Calculated properties

TlInS2 (I4/mcm) was studied in HSEsol, where its theoretical energy band gap equals 1.25 eV. Experimentally, TlInS2 (layered, C2/c) has a band gap of 2.28 eV (fundamental absorption edge). TlAgSe (P4/nmm) (temperature: 300, doping: 20) was studied in a constant relaxation time in r2SCAN with spin-orbit coupling, where its n-type Seebeck coefficient S (CRTA, n = 10²⁰ cm⁻³, T = 300 K) equals -81 uV/K and its p-type Seebeck coefficient S (CRTA, p = 10²⁰ cm⁻³, T = 300 K) equals 253 uV/K. IrPTe (Pmn2_1) was studied in HSE06, where its theoretical smallest direct gap equals 1.84 eV. Within r2SCAN+rVV10, B8Se12S3I6 (P63/m) is found to have a net spin moment of 0.00 μ_B/atom. Within r2SCAN, Cs2PbCuF6 (I4/mmm) is found to have a net spin moment of 0.00 μ_B/atom. Within rev-vdW-DF2, Lu2CSe (R-3m) is found to have a volume of 18.4 Å³/atom. Within HSE06, Ruddlesden–Popper Cs2PbI2Cl2 is found to have a net spin moment of 0.00 μ_B/atom. Mo4CrGeB2 (I4/mcm) was studied in r2SCAN, where its net spin moment equals 0.00 μ_B/atom. RbGd3O4F2 (P-3) was studied in r2SCAN+rVV10, where its density equals 6.89 g cm⁻³, its energy relative to the most stable decomposition products equals 80 meV atom⁻¹ and its E_coh per atom equals 6.33 eV atom⁻¹. Within r2SCAN, LiCeMgHg (P4/nmm) is found to have a ΔHf of -0.26 eV atom⁻¹. Within r2SCAN, CsCl2 (P42/nmc) is found to have a volume of 40.0 Å³/atom. Within r2SCAN, KLi4Br5 (P21) is found to have a net spin moment of 0.00 μ_B/atom. Within r2SCAN+rVV10, K2Pt (P6_3/mmc) is found to have a net spin moment of 0.00 μ_B/atom. Within r2SCAN+U+rVV10, FePdOCl3 (Cm) is found to have a density of 3.86 g cm⁻³. Within r2SCAN, CuAgZn2 (Fm-3m) is found to have a volume of 14.0 Å³/atom. Within r2SCAN, Li2MgGeS4 (I-4) is found to have a theoretical energy band gap of 3.37 eV. MoCuSi2 (P4/nmm) was studied in r2SCAN, where its density equals 6.71 g cm⁻³, its E_coh per atom equals 4.94 eV atom⁻¹ and its electronic DOS g(EF) equals 0.41 per eV per atom. Within r2SCAN+D4, TaTeSe (P3m1) is found to have a volume of 25.0 Å³/atom. Within r2SCAN, Li4Ge7O16 (R-3m) is found to have a net spin moment of 0.00 μ_B/atom. Within r2SCAN+rVV10, PbCuO2 (Imma) is found to have a theoretical smallest direct gap of 1.16 eV. double perovskite Ba2YbTaO6 was studied in PBE, where its volume equals 15.2 Å³/atom. In experiments on it, the volume is 14.77 Å³/atom (diffraction). MoOsIr (P2_1/m) was studied in r2SCAN, where its G equals 215 GPa and its E-modulus equals 539 GPa. La3Pd4Zn4 (Immm) was studied in PBE, where its net spin moment equals 0.00 μ_B/atom. RbBiFe2O5 (Pbcn) was studied in r2SCAN+rVV10, where its density equals 5.92 g cm⁻³, its energy relative to the most stable decomposition products equals -8 meV atom⁻¹ and its E_coh per atom equals 4.73 eV atom⁻¹. Within DD-RSH-CAM with spin-orbit coupling, copper aluminum telluride (I-42d) is found to have a theoretical energy band gap of 2.35 eV. In experiments on it, the band gap is 2.06 eV (chalcopyrite, 300 K). cobalt manganite (P2/m) was studied in r2SCAN+rVV10, where its density equals 5.17 g cm⁻³, its energy relative to the most stable decomposition products equals 108 meV atom⁻¹ and its E_coh per atom equals 5.11 eV atom⁻¹. B1 strontia was studied in PBE, where its net spin moment equals 0.00 μ_B/atom. Within a test of r2SCAN's magnetic order (no splitting calculated), LiLa2RhO6 (P2_1/c) is found to have a HSE06 mean altermagnetic band splitting of 0.000 eV. NaBiSnS4 (P4_122) was studied in r2SCAN, where its theoretical smallest direct gap equals 1.93 eV. CsRa2Cl5 (I4/mcm) was studied in r2SCAN+rVV10, where its volume equals 33.8 Å³/atom. Within r2SCAN+rVV10, AsCl2F (P-1) is found to have a ΔHf of -1.34 eV atom⁻¹. Within r2SCAN, TiCrBeB (Pmmn) is found to have a density of 4.81 g cm⁻³, an energy relative to the most stable decomposition products of 218 meV atom⁻¹, an E_coh per atom of 4.87 eV atom⁻¹ and an electronic DOS g(EF) of 0.50 per eV per atom.